crystal, space group, case, method, T_N from exchange constants fitted to spin-configuration energies [K], experimental value
tetragonal CsFe2F7, P4/mmm, -, "r2SCAN+U fit to orders, Monte Carlo", 293, -
cubic KMo2F7, Fm-3m, transition: Néel, "r2SCAN+U fit to orders, Monte Carlo", 265, -
hexagonal RbMn2Cl5, P6/mmm, -, "r2SCAN+U fit to orders, Monte Carlo", 103, -
tetragonal perovskite bismuth cobaltate, -, -, "r2SCAN+U+rVV10 fit to orders, Monte Carlo", 381, "Néel temperature 470 K (perovskite, approximate, C-type order)"
monoclinic CsCoFeO4, C2, -, "r2SCAN+U fit to orders, Monte Carlo", 1234, -
trigonal BaMnO2, P3121, transition: Néel, "r2SCAN+U fit to orders, Monte Carlo", 209, -
CoF4, P21/c, -, "r2SCAN+U fit to orders, Monte Carlo", 26, -
cubic MgNi3O4, Pm-3m, -, "r2SCAN+U fit to orders, Monte Carlo", 337, -
hexagonal ferric fluoride (FeF3), P6322, transition: Néel, "r2SCAN+U fit to orders, Monte Carlo", 325, "FeF3 (R-3c): Néel temperature 362 K (single crystal, approximate; canted antiferromagnet)"
trigonal BaCoO2, P3121, -, "r2SCAN+U fit to orders, Monte Carlo", 177, "Néel temperature 335 K (by magnetic susceptibility, on a powder)"
orthorhombic cobaltic fluoride (CoF3), Imma, -, "r2SCAN+U fit to orders, Monte Carlo", 419, CoF3 (R-3c): Néel temperature 460 K (Mössbauer spectroscopy)
tetragonal CsFeO2, I-42d, transition: Néel, "r2SCAN+U fit to orders, Monte Carlo", 843, -
V4HO5, C2, transition: Néel, "r2SCAN+U fit to orders, Monte Carlo", 371, -
CsFeGeO4, I-4, transition: Néel, "r2SCAN fit to orders, Monte Carlo", 39, -
trigonal Hg3MnS2F6, P-3m1, -, "r2SCAN+rVV10 fit to orders, Monte Carlo", 2, -
6H-strontium manganese trioxide, -, transition: Néel, "r2SCAN+U fit to orders, Monte Carlo", 129, Néel temperature 235 K (by magnetic susceptibility)